First-principles data

formula	space group	system	functional	remark	result	lab value
monoclinic GeNi3PdSi3	Pm	-	LDA	-	DOS near EF (about ±0.4 eV) 0.292 states/eV per atom	-
tetragonal Pt-Ga-Sn compound Pt6GaSn	P4/mmm	Sn-site As, 1-in-4 replacement	PBE	-	substitution energy E_sub 1.2 eV	-
frankdicksonite (BaF2)	-	(1 1 1) slab, 14.4 Å thick film	PBE	-	electron affinity 1.1 eV	-
Al4HfZrC5	R3m	neutral Al vacancy (site 4 of 4), 33-atom cell	PBE	doubtful	DOS near EF (about ±0.4 eV) 0.290 states/eV per atom	-
HfZr2N3	I4/mmm	(110) surface, 9.2 Å film	PBE	-	DOS near EF (about ±0.2 eV) 0.410 states/eV per atom	-
orthorhombic yttrium scandium aluminum nitride YSc2AlN4	Pmmm	-	LDA	doubtful: the cell and its end members may not have kept one structure	enthalpy of mixing ΔH_mix from the Pmmm end members YSc3N4 and YAl3N4 13.43 meV per atom	-
zircon-type AsO4Sc	-	-	PBE	-	stiffness matrix element C44 76.57 GPa; isotropic Poisson ratio (VRH) 0.294; polycrystalline longitudinal sound velocity 7.370 km/s; transverse wave speed cT in a polycrystalline solid 3.981 km/s; θD from the mean sound velocity 577.7 K	-
zirconium titanium selenide ZrTiSe4	-	sheet	LDA	-	work function Φ 5.6 eV	-
body-centered cubic K(1 1 1) surface	-	7.6 Å thick film	revPBE	-	work function Φ 0.9 eV	K (Im-3m): work function 2.22 eV (average over surfaces)
MnP-type GePt	-	Ge-site Sn, 1-in-16 replacement	rev-vdW-DF2	-	DOS near EF (about ±0.4 eV) 0.272 states/eV per atom	-
fergusonite NbO4Y(0 1 0) surface	-	5.5 Å thick film	r2SCAN	-	IP 7.4 eV	-
rhombohedral GeSSb2Te3	R3m	Ge-site Ga, 1-in-4 replacement	r²SCAN+rVV10	-	cell parameter a 4.144 angstrom; unit cell dimension c 40.81 angstrom; average of the 3 shortest interatomic distances from the doping site 2.762 angstrom; relative variation of the volume per atom -0.842 %	-
trigonal thallium titanium fluoride Tl2TiF6	P-3m1	-	AM05	-	formation energy -2.7 eV per atom	-
monoclinic Al6Ga2P7Sb	Cm	-	LDA	doubtful: it includes the strain energy of another functional's geometry	enthalpy of mixing ΔH_mix from the Cm end members Ga8P7Sb and Al8P7Sb 1.319 meV per atom	-
B2 TaW(1 1 0) surface	-	11.5 Å thick film	PBE	-	DOS near EF (about ±0.2 eV) 0.798 states/eV per atom	-
tetragonal hafnium titanium vanadium nitride Hf2Ti2VN5	I4mm	-	PBEsol	-	cell parameter a 3.056 angstrom; unit cell dimension c 21.65 angstrom	-
orthorhombic hafnium zirconium titanium oxide Hf2ZrTiO8	Cmmm	neutral O vacancy (next to 2 Hf and 1 Zr), 24-atom supercell, referenced to the pure elements	PBEsol	-	ΔEf 6.8 eV	-
HfO2	P42/nmc	neutral Hf interstitial, under +2.25% of biaxial strain in the (001) plane, 24-atom cell, Hf-rich	r2SCAN	doubtful: it includes the strain energy of another functional's geometry	ΔEf 5.0 eV	-
B2 HgLi	-	neutral Li on the Hg site, supercell of 32 atoms, under mercury-rich conditions	AM05	-	ΔEf 1.9 eV	-
tetragonal strontium hafnium ruthenium oxide Sr2HfRuO6(1 0 0) surface	I4/m	11.2 Å thick film	PW91	-	DOS near EF (about ±0.2 eV) 0.209 states/eV per atom; degree of spin polarisation around EF -99.26 %; largest single-site spin moment (m_max) 1.340 μB	-
rutile (O2Ti)	-	(1 1 0) slab, 9.7 Å thick film	PBEsol	-	electron affinity 6.0 eV	O2Ti (rutile, P42/mnm): electron affinity 3.9 eV (approximate)
β-N4Si3	-	-	PBE	-	bulk modulus B 234 GPa	bulk modulus 270 GPa (equation of state)
orthorhombic gallium aluminum nitride GaAlN2(0 1 0) surface	Pmc2_1	16.5 Å thick film	PBE	-	mean nearest-neighbor separation 1.895 angstrom; geometric slab thickness excluding atomic radii 14.49 angstrom; separation of the closest pair of atoms 1.825 angstrom	-
Sr2FeO4	-	(001) film, about 12 Å thick (on the ordered crystal's own axes), with Mg for the outermost Sr	PBEsol	-	DOS near EF (about ±0.2 eV) 0.181 states/eV per atom; degree of spin polarisation around EF -36.72 %; largest single-site spin moment (m_max) 2.597 μB	-